tetragonal TlAgTe in #129 by MACE-MPA-0 (machine-learned potential) -> formation enthalpy -0.24 eV atom⁻¹ [experiment: TlAgTe (Pnma): formation enthalpy = -62.8 kJ/mol (298 K, EMF)]
Ti3Co2Cu in P4/mmm, -1.5% biaxial strain in the (001) plane by PET-OMat-S (machine-learned potential) -> V/N 13.5 Å³/atom
tetragonal Hf₂Ba₃O₇ in #139, (100)-plane biaxial strain: +0.75% by DFT (LDA) -> computed band gap 3.42 eV
LaInGe in P3m1 by BEEF-vdW -> V/N 28.1 Å³/atom
Pd2P4S5O7 in P1 by r2SCANh -> V/N 16.5 Å³/atom
orthorhombic SnCa₂Se₂S in #44 by B3LYP (remark: doubtful: it includes the strain energy of another functional's geometry) -> energy relative to the composition-weighted average of Ca₂SnS₃ and Ca₂SnSe₃ in their Immm forms 7.818 meV per atom
tetragonal Be₄CsP₃ in #123 by PET-OMat-S (machine-learned potential) -> wavenumber of the lowest-lying optical phonon at the Brillouin zone centre (negative if imaginary) 61.46 1/cm
monoclinic B₃PAsSb in #8, +0.8% uniaxial strain parallel to [100] by DFT (r2SCAN) -> V/N 14.4 Å³/atom
trigonal In₄P₃As in #156 by PBEsol+D3 -> bulk modulus B 67 GPa
MgNiO2 in P4/mmm by DFT (r2SCAN) (remark: without LO-TO splitting) -> highest Γ-point phonon frequency 507 1/cm
WMoRu2 in Pmmm by hybrid DFT (HSE06) -> wavenumber of the lowest-lying optical phonon at the Brillouin zone centre (negative if imaginary) 96.17 1/cm
tetragonal ZrGeO₄ in #119 by PET-OMat-S+D3(BJ) (machine-learned potential) (remark: without LO-TO splitting) -> highest Γ-point phonon frequency 711 1/cm [experiment: ZrGeO4 (I41/a): highest zone-centre phonon = 802 cm⁻¹ (powder, Raman spectroscopy)]
tetragonal ZnHgCd₂Se₄ in #82 by DFT-PBEsol -> G_VRH 17.72 GPa, VRH-averaged elastic modulus E 48.00 GPa, maximum zone-centre phonon frequency ω_max of the modelled cell 205.2 1/cm, energy relative to the composition-weighted average of Hg₃ZnSe₄ and Cd₃ZnSe₄ in their I4̄2m forms 1.834 meV per atom, ν_VRH 0.354, polycrystalline longitudinal sound velocity 3.537 km s⁻¹
monoclinic Sn₃Se₂Te in #15 by DFT-PBEsol -> V/N 27.8 Å³/atom
Y2Sc2GaN5 in Immm by DFT-PBEsol (remark: without LO-TO splitting) -> highest Γ-point phonon frequency 643 1/cm
monoclinic Be₂PbSnSeTe₃ in #6 by r2SCAN+rVV10 -> V/N 27.6 Å³/atom
tetragonal CuHfY in #129 by hybrid DFT (HSE06) -> computed band gap 0.00 eV
1T-HfSe2 in P-3m1, -1% uniaxial strain along [11-20] by rev-vdW-DF2 (remark: without LO-TO splitting) -> highest Γ-point phonon frequency 217 1/cm
Rh4Ni in Immm by DFT-PBEsol (remark: without LO-TO splitting) -> highest Γ-point phonon frequency 233 1/cm
RbNaAg4Au2S4 in C2/m by HSE12 -> polycrystalline shear wave velocity 0.805 km s⁻¹, Debye characteristic temperature from elastic data 87.39 K
Hg3SSeTe in Imm2, on the lattice of Cd3SSeTe by revTPSS -> computed band gap 0.00 eV
half-Heusler RuZrTe, +2.4% uniaxial strain parallel to [111] by N12 -> V/N 20.2 Å³/atom
tetragonal SrLiAs in #129 by DFT (LDA) (remark: doubtful) -> CBM effective mass 0.17 m_0
orthorhombic AlGa₃PAs₃ in #38 by rSCAN (remark: doubtful: it includes the strain energy of another functional's geometry) -> formation enthalpy -0.51 eV atom⁻¹
tetragonal CuNiRu in #99 by SevenNet-0 (machine-learned potential) -> V/N 12.4 Å³/atom
BaHBr2 in P2/m by DFT (r2SCAN) (remark: doubtful) -> orientationally averaged effective hole mass (harmonic average) 0.982 m_0
AgRhPt2Al4 in P4mm by PET-OMat-S (machine-learned potential) -> G_VRH 32.24 GPa, VRH-averaged elastic modulus E 90.10 GPa, C11 165.3 GPa, C12 156.7 GPa, C13 125.6 GPa, C33 172.0 GPa
tetragonal AlOsMn in #129, -1% uniaxial strain parallel to [100] by DFT-PBEsol -> computed band gap 0.00 eV
hexagonal AlInPt₂Ag₄ in #187 by hybrid DFT (HSE06) (remark: without LO-TO splitting) -> highest Γ-point phonon frequency 236 1/cm
O1-NiO₂, +3.6% [11̄00]/[0001] shear strain by TM -> computed direct band gap 1.415 eV
gamma-Si3N4 in Fd-3m, +2.4% uniaxial strain along [001], other dimensions held by hybrid DFT (HSE06) -> computed direct band gap 4.527 eV [experiment: unstrained Si3N4 (Fd-3m): band gap = 4.85 eV (powder, soft X-ray emission and absorption)]
PdAg2F6 in P-31m by hybrid DFT (HSE06) -> computed band gap 2.21 eV